formula & space group & system & observed & method & remark & result \\
\hline
AgAuAl2O4 & P-6m2 & - & - & DFT (LDA) & - & formation energy -2.26 eV atom⁻¹ \\
Cu3 O1 & P-31m & - & - & DFT-PBEsol & - & ρ(300 K) 26.1 uOhm cm \\
FeSi-type RuSi & P213 & -2% biaxial strain in the (111) plane & - & DFT-PBEsol & without LO-TO splitting & top zone-centre optical mode 468 1/cm \\
Br5 Cs4 Ga1 & I4 & - & - & DFT-PBEsol & - & formation energy -1.62 eV atom⁻¹ \\
Bi1 In1 Pb2 S5 & Cmc21 & on the lattice of Ba2BiInS5 & - & CAM-B3LYP & - & theoretical energy gap 4.93 eV \\
B4 Nb2 Ti1 & Immm & - & - & DFT-PBEsol & - & Debye temperature from elastic constants 897.4 K \\
Au4 Nb1 & I4/m & - & - & PET-OMat-S (machine-learned potential) & - & elastic constant C44 47.26 GPa; Poisson's ratio (Voigt–Reuss–Hill average) 0.399; polycrystalline longitudinal elastic wave velocity v_l 3.410 km s⁻¹; polycrystalline shear wave velocity 1.399 km s⁻¹; Debye temperature from elastic constants 180.5 K \\
I4 Rb1 S1 Ta1 & C2 & - & - & PET-OMat-S+D3(BJ) (machine-learned potential) & - & volume 36.4 Å³ per atom \\
As1 Ga2 In3 N4 & R3m & +2.25% uniaxial strain along [0001], other dimensions held & - & DFT-r2SCAN & - & mean NN distance 2.102 angstrom; shortest N nearest-neighbour distance 1.934 angstrom; longest N–neighbour distance in the first coordination sphere 2.210 angstrom \\
CaMg2PdPt & Cmcm & - & - & r2SCAN+rVV10 & - & volume 20.4 Å³ per atom \\
Ti3Cu2Al3 & P3m1 & - & - & DFT-PBEsol & without LO-TO splitting & top zone-centre optical mode 341 1/cm \\
Au1 Ca2 & Cmce & -1% uniaxial strain along [100] & - & DFT-HSE06 & - & density of states within about 0.2 eV of the Fermi energy 0.623 states/eV per atom \\
Cs1 I4 K2 Rb1 & P2/m & - & - & DFT-HSE06 & - & theoretical energy gap 4.83 eV \\
BaSrGa4O8 & F-43m & - & - & DFT-PBEsol & - & direction-averaged hole mass m_h (harmonic mean) 2.155 m₀; Voigt–Reuss–Hill shear modulus 23.43 GPa; E_VRH 66.57 GPa; highest zone-center phonon frequency of the computed cell 703.3 1/cm; Poisson's ratio (Voigt–Reuss–Hill average) 0.421 \\
Ag4 Al1 & C2/m & - & - & PET-MAD-S 1.6 (machine-learned potential) & - & formation energy 0.00 eV atom⁻¹ \\
O6 Pb1 Ru1 Te1 & P312 & - & - & DFT-HSE06 & - & volume 14.3 Å³ per atom \\
wurtzite CdTe & P63mc & +0.5% uniaxial strain along [0001] & unstrained CdTe (F-43m): highest zone-centre phonon 141 cm⁻¹ (Raman scattering) & optB88-vdW & without LO-TO splitting & top zone-centre optical mode 138 1/cm \\
Rh1 Ru1 & P-6m2 & - & - & DFT-r2SCAN & - & ρ(300 K) 10.4 uOhm cm \\
Cl2 La2 O1 S3 Sr2 & Pm & - & - & DFT-PBEsol & without LO-TO splitting & top zone-centre optical mode 408 1/cm \\
Bi3 O2 S3 & I4/mmm & - & - & HISS & - & theoretical energy gap 1.02 eV \\
CaGeF6 & Fm-3m & - & - & DFT-PBEsol & - & Voigt–Reuss–Hill shear modulus 26.36 GPa; E_VRH 69.61 GPa; elastic constant C11 167.3 GPa; elastic constant C12 13.20 GPa; elastic constant C44 10.28 GPa \\
barium hexafluorostannate (BaSnF6) & Fm-3m & - & - & HSE06+BSE & - & binding energy of the first direct exciton 3.324 eV; energy of the lowest optically active exciton 5.616 eV; n(589 nm) with excitonic effects 1.423 \\
Hg1 Mg1 S4 Zn2 & R3m & - & - & DFT-r2SCAN & - & formation energy -0.94 eV atom⁻¹ \\
Cs3 O2 S2 V1 & Imm2 & - & - & PBEsol+DMFT & - & largest lasting magnetic moment of any d shell in the paramagnetic regime 0.044 Bohr magnetons; largest unscreened (instantaneous) d-shell local moment 1.574 Bohr magnetons \\